Calculated properties

compound  symmetry  system  lab value  theory  remark  result
ScLiS2  P-3m1  -  -  PBEsol on HSE06 bands + SOC  -  electron mobility at 300 K (mean over directions) 46.69 cm²/(V s); electron mobility at 300 K (in the basal plane) 55.62 cm²/(V s); electron mobility at 300 K (along c) 28.81 cm²/(V s); hole mobility at 300 K (mean over directions) 41.94 cm²/(V s); hole mobility at 300 K (in the basal plane) 59.29 cm²/(V s); hole mobility at 300 K (along c) 7.241 cm²/(V s)
PbGa2MgN4  Pmm2  -  -  PBEsol on HSE06 bands + SOC  -  electron mobility at 300 K (mean over directions) 1501 cm²/(V s); hole mobility at 300 K (mean over directions) 21.51 cm²/(V s)
Zn2MgO3  I4/mmm  biaxially strained by +1.5% in the (001) plane  -  PBEsol on HSE06 bands + SOC  -  electron mobility at 300 K (mean over directions) 278.8 cm²/(V s); electron mobility at 300 K (in the strained plane, on average) 278.1 cm²/(V s); electron mobility at 300 K (normal to the strained plane) 280.1 cm²/(V s)
ZnBe3Se4  P-43m  -  -  PBEsol on HSE06 bands + SOC  -  electron mobility at 300 K (mean over directions) 191.9 cm²/(V s); hole mobility at 300 K (mean over directions) 113.5 cm²/(V s)
ordered In0.25Ga0.25Al0.5P  Amm2  biaxially strained by +0.5% in the (001) plane  -  PBEsol on HSE06 bands + SOC  -  electron mobility at 300 K (mean over directions) 305.3 cm²/(V s); electron mobility at 300 K (in the strained plane, on average) 368.6 cm²/(V s); electron mobility at 300 K (normal to the strained plane) 178.6 cm²/(V s); hole mobility at 300 K (mean over directions) 197.6 cm²/(V s); hole mobility at 300 K (in the strained plane, on average) 219.7 cm²/(V s); hole mobility at 300 K (normal to the strained plane) 153.5 cm²/(V s)
YInAl2N4  I-4  +3% biaxial strain in the (001) plane  -  PBEsol on HSE06 bands + SOC  -  electron mobility at 300 K (mean over directions) 464.8 cm²/(V s); electron mobility at 300 K (in the strained plane, on average) 507.1 cm²/(V s); electron mobility at 300 K (normal to the strained plane) 380.2 cm²/(V s)
ordered Ga0.5Al0.5P  R3m  -  -  PBEsol on HSE06 bands + SOC  -  electron mobility at 300 K (mean over directions) 320.3 cm²/(V s); electron mobility at 300 K (in the basal plane) 294.3 cm²/(V s); electron mobility at 300 K (along c) 372.1 cm²/(V s); electron mobility at 300 K (in the strained plane, on average) 294.3 cm²/(V s); electron mobility at 300 K (normal to the strained plane) 372.1 cm²/(V s); hole mobility at 300 K (mean over directions) 150.7 cm²/(V s)
ordered Ga0.5Al0.5Te0.5S0.5  P3m1  biaxially strained by -1.6% in the (0001) plane  -  PBEsol on HSE06 bands + SOC  -  electron mobility at 300 K (mean over directions) 52.04 cm²/(V s); electron mobility at 300 K (in the strained plane, on average) 47.98 cm²/(V s); electron mobility at 300 K (normal to the strained plane) 60.16 cm²/(V s)
GeC (germanium carbide)  P-6m2  biaxially strained by -1% in the (0001) plane  -  PBEsol on HSE06 bands + SOC  -  electron mobility at 300 K (mean over directions) 838.7 cm²/(V s); electron mobility at 300 K (in the strained plane, on average) 777.7 cm²/(V s); electron mobility at 300 K (normal to the strained plane) 960.7 cm²/(V s); hole mobility at 300 K (mean over directions) 235.8 cm²/(V s); hole mobility at 300 K (in the strained plane, on average) 350.6 cm²/(V s); hole mobility at 300 K (normal to the strained plane) 6.119 cm²/(V s)
ordered MgSe0.5Te0.5  R-3m  biaxially strained by -2.4% in the (0001) plane  -  PBEsol on HSE06 bands + SOC  -  electron mobility at 300 K (mean over directions) 200.3 cm²/(V s); electron mobility at 300 K (in the strained plane, on average) 198.7 cm²/(V s); electron mobility at 300 K (normal to the strained plane) 203.5 cm²/(V s); hole mobility at 300 K (mean over directions) 75.10 cm²/(V s); hole mobility at 300 K (in the strained plane, on average) 108.8 cm²/(V s); hole mobility at 300 K (normal to the strained plane) 7.788 cm²/(V s)
Al2GaP2Sb  I-4m2  -  -  PBEsol on HSE06 bands + SOC  -  electron mobility at 300 K (mean over directions) 354.5 cm²/(V s); electron mobility at 300 K (in the basal plane) 483.5 cm²/(V s); electron mobility at 300 K (along c) 96.35 cm²/(V s); hole mobility at 300 K (mean over directions) 585.6 cm²/(V s); hole mobility at 300 K (in the basal plane) 712.7 cm²/(V s); hole mobility at 300 K (along c) 331.4 cm²/(V s)
ordered Ga0.5Al0.5N  R-3m  -  Ga0.5Al0.5N (alloy, P63mc): electron mobility 74 cm²/(V s) (film, 4.4e+18 carriers per cm³, n-type, Si-In co-doped), electron mobility 33.6 cm²/(V s) (film, doped, 1.4e+18 carriers per cm³, 295 K, Hall mobility, van der Pauw Hall effect); Ga0.5Al0.5N (alloy, wurtzite, P63mc): hole mobility 2.7 cm²/(V s) (film, 2.2e+17 carriers per cm³, p-type, Mg-doped, on AlN/sapphire template)  PBEsol on HSE06 bands + SOC  -  electron mobility at 300 K (mean over directions) 558.5 cm²/(V s); electron mobility at 300 K (in the basal plane) 532.8 cm²/(V s); electron mobility at 300 K (along c) 609.7 cm²/(V s); hole mobility at 300 K (mean over directions) 43.06 cm²/(V s); hole mobility at 300 K (in the basal plane) 41.22 cm²/(V s); hole mobility at 300 K (along c) 46.72 cm²/(V s)
GaYN2  P-4m2  +0.5% axial strain in the [100] direction  -  PBEsol on HSE06 bands + SOC  doubtful  electron mobility at 300 K (mean over directions) 645.0 cm²/(V s); electron mobility at 300 K (along the stress) 658.4 cm²/(V s); electron mobility at 300 K (across the stress, on average) 638.4 cm²/(V s)
AlPdHfLi  F-43m  -  -  PBEsol on HSE06 bands + SOC  -  electron mobility at 300 K (mean over directions) 64.54 cm²/(V s); hole mobility at 300 K (mean over directions) 141.8 cm²/(V s)
rutile SnO2  P42/mnm  +3.6% biaxial strain in the (110) plane  unstrained SnO2 (P42/mnm): electron mobility 240 cm²/(V s) (approximate)  PBEsol on HSE06 bands + SOC  -  electron mobility at 300 K (mean over directions) 456.2 cm²/(V s); electron mobility at 300 K (in the strained plane, on average) 475.8 cm²/(V s); electron mobility at 300 K (normal to the strained plane) 417.1 cm²/(V s)
Mg2SrN2  P-3m1  -0.75% axial strain in the [1-100] direction  -  PBEsol on HSE06 bands + SOC  -  electron mobility at 300 K (mean over directions) 258.9 cm²/(V s); electron mobility at 300 K (along the stress) 233.6 cm²/(V s); electron mobility at 300 K (across the stress, on average) 271.5 cm²/(V s)
Sc2S2Se  Immm  -1% axial strain in the [001] direction  -  PBEsol on HSE06 bands + SOC  -  electron mobility at 300 K (mean over directions) 83.09 cm²/(V s); electron mobility at 300 K (along the stress) 69.34 cm²/(V s); electron mobility at 300 K (across the stress, on average) 89.97 cm²/(V s); hole mobility at 300 K (mean over directions) 96.44 cm²/(V s); hole mobility at 300 K (along the stress) 84.15 cm²/(V s); hole mobility at 300 K (across the stress, on average) 102.6 cm²/(V s)
ordered Mg0.5Zn0.5O  I41/amd  biaxially strained by -0.75% in the (001) plane  -  PBEsol on HSE06 bands + SOC  -  electron mobility at 300 K (mean over directions) 237.3 cm²/(V s); electron mobility at 300 K (in the strained plane, on average) 251.4 cm²/(V s); electron mobility at 300 K (normal to the strained plane) 209.3 cm²/(V s)
ZnGeSe2  R3m  -  -  PBEsol on HSE06 bands + SOC  doubtful  electron mobility at 300 K (mean over directions) 76.87 cm²/(V s); electron mobility at 300 K (in the basal plane) 83.70 cm²/(V s); electron mobility at 300 K (along c) 63.21 cm²/(V s); hole mobility at 300 K (mean over directions) 40.16 cm²/(V s); hole mobility at 300 K (in the basal plane) 37.83 cm²/(V s); hole mobility at 300 K (along c) 44.84 cm²/(V s)
LiYSe2  P4/mmm  -  -  PBEsol on HSE06 bands + SOC  -  electron mobility at 300 K (mean over directions) 48.87 cm²/(V s); electron mobility at 300 K (in the basal plane) 69.25 cm²/(V s); electron mobility at 300 K (along c) 8.100 cm²/(V s)
InAlSb2  P3m1  -  In0.5Al0.5Sb (alloy, F-43m): hole mobility 80 cm²/(V s) (298 K, p-type)  PBEsol on HSE06 bands + SOC  -  electron mobility at 300 K (mean over directions) 2845 cm²/(V s); electron mobility at 300 K (in the basal plane) 3778 cm²/(V s); electron mobility at 300 K (along c) 978.8 cm²/(V s); electron mobility at 300 K (in the strained plane, on average) 2379 cm²/(V s); electron mobility at 300 K (normal to the strained plane) 3778 cm²/(V s); hole mobility at 300 K (mean over directions) 1229 cm²/(V s)
zinc blende aluminum nitride  -  -0.5% axial strain in the [111] direction  unstrained AlN (P63mc): electron mobility 426 cm²/(V s); unstrained AlN (wurtzite, P63mc): hole mobility 14 cm²/(V s) (300 K, intrinsic)  PBEsol on HSE06 bands + SOC  -  electron mobility at 300 K (mean over directions) 625.9 cm²/(V s); electron mobility at 300 K (along the stress) 604.2 cm²/(V s); electron mobility at 300 K (across the stress, on average) 636.8 cm²/(V s); hole mobility at 300 K (mean over directions) 31.31 cm²/(V s); hole mobility at 300 K (along the stress) 56.84 cm²/(V s); hole mobility at 300 K (across the stress, on average) 18.54 cm²/(V s)
InAuHf  F-43m  -  -  PBEsol on HSE06 bands + SOC  -  electron mobility at 300 K (mean over directions) 428.4 cm²/(V s)
AgSiP  R3m  -  -  PBEsol on HSE06 bands + SOC  doubtful  electron mobility at 300 K (mean over directions) 2051 cm²/(V s); electron mobility at 300 K (in the basal plane) 1972 cm²/(V s); electron mobility at 300 K (along c) 2209 cm²/(V s)
AlAuS2  R-3m  biaxially strained by -1% in the (0001) plane  -  PBEsol on HSE06 bands + SOC  -  electron mobility at 300 K (mean over directions) 511.4 cm²/(V s); electron mobility at 300 K (in the strained plane, on average) 552.0 cm²/(V s); electron mobility at 300 K (normal to the strained plane) 430.3 cm²/(V s); hole mobility at 300 K (mean over directions) 48.44 cm²/(V s); hole mobility at 300 K (in the strained plane, on average) 48.42 cm²/(V s); hole mobility at 300 K (normal to the strained plane) 48.47 cm²/(V s)
half-Heusler PdYSb  -  -  -  PBEsol on HSE06 bands + SOC  -  electron mobility at 300 K (mean over directions) 116.7 cm²/(V s); hole mobility at 300 K (mean over directions) 1274 cm²/(V s)
GeSi2  I41/amd  biaxially strained by +1.6% in the (001) plane  -  PBEsol on HSE06 bands + SOC  -  electron mobility at 300 K (mean over directions) 1363 cm²/(V s); electron mobility at 300 K (in the strained plane, on average) 1983 cm²/(V s); electron mobility at 300 K (normal to the strained plane) 123.3 cm²/(V s); hole mobility at 300 K (mean over directions) 6227 cm²/(V s); hole mobility at 300 K (in the strained plane, on average) 5656 cm²/(V s); hole mobility at 300 K (normal to the strained plane) 7369 cm²/(V s)
B3N2P  I-4m2  under 12 GPa  -  PBEsol on HSE06 bands + SOC  -  electron mobility at 300 K (mean over directions) 600.3 cm²/(V s); electron mobility at 300 K (in the basal plane) 559.9 cm²/(V s); electron mobility at 300 K (along c) 681.1 cm²/(V s); hole mobility at 300 K (mean over directions) 189.6 cm²/(V s); hole mobility at 300 K (in the basal plane) 239.3 cm²/(V s); hole mobility at 300 K (along c) 90.26 cm²/(V s)
AlBP2  Pmc21  -  -  PBEsol on HSE06 bands + SOC  -  electron mobility at 300 K (mean over directions) 481.9 cm²/(V s); hole mobility at 300 K (mean over directions) 588.9 cm²/(V s)
SeS2  C2  +0.5% uniaxial strain along [010]  -  PBEsol on HSE06 bands + SOC  -  electron mobility at 300 K (mean over directions) 25.19 cm²/(V s); electron mobility at 300 K (along the stress) 25.19 cm²/(V s); electron mobility at 300 K (across the stress, on average) 25.18 cm²/(V s); hole mobility at 300 K (mean over directions) 47.73 cm²/(V s); hole mobility at 300 K (along the stress) 35.43 cm²/(V s); hole mobility at 300 K (across the stress, on average) 53.89 cm²/(V s)
sphalerite zinc telluride  -  -2.4% axial strain in the [110] direction  ZnTe (F-43m): hole mobility 0.01 m²/(V s) (300 K, p-type); unstrained ZnTe (zincblende, F-43m): electron mobility 340 cm²/(V s) (300 K)  PBEsol on HSE06 bands + SOC  -  electron mobility at 300 K (mean over directions) 1267 cm²/(V s); electron mobility at 300 K (along the stress) 1226 cm²/(V s); electron mobility at 300 K (across the stress, on average) 1288 cm²/(V s); hole mobility at 300 K (mean over directions) 235.4 cm²/(V s); hole mobility at 300 K (along the stress) 400.1 cm²/(V s); hole mobility at 300 K (across the stress, on average) 153.0 cm²/(V s)
4H-silicon carbide  -  -  electron mobility 1020 cm²/(V s) (4H), electron mobility 1000 cm²/(V s) (4H, in the basal plane, 298 K, low doping), electron mobility 1000 cm²/(V s) (4H, along c, 298 K, light doping, 1e14 cm-3), hole mobility 120 cm²/(V s) (4H, 300 K, maximum)  PBEsol on HSE06 bands + SOC  -  electron mobility at 300 K (mean over directions) 1239 cm²/(V s); electron mobility at 300 K (in the basal plane) 1170 cm²/(V s); electron mobility at 300 K (along c) 1376 cm²/(V s); electron mobility at 300 K (along the stress) 1170 cm²/(V s); electron mobility at 300 K (across the stress, on average) 1273 cm²/(V s); hole mobility at 300 K (mean over directions) 126.4 cm²/(V s)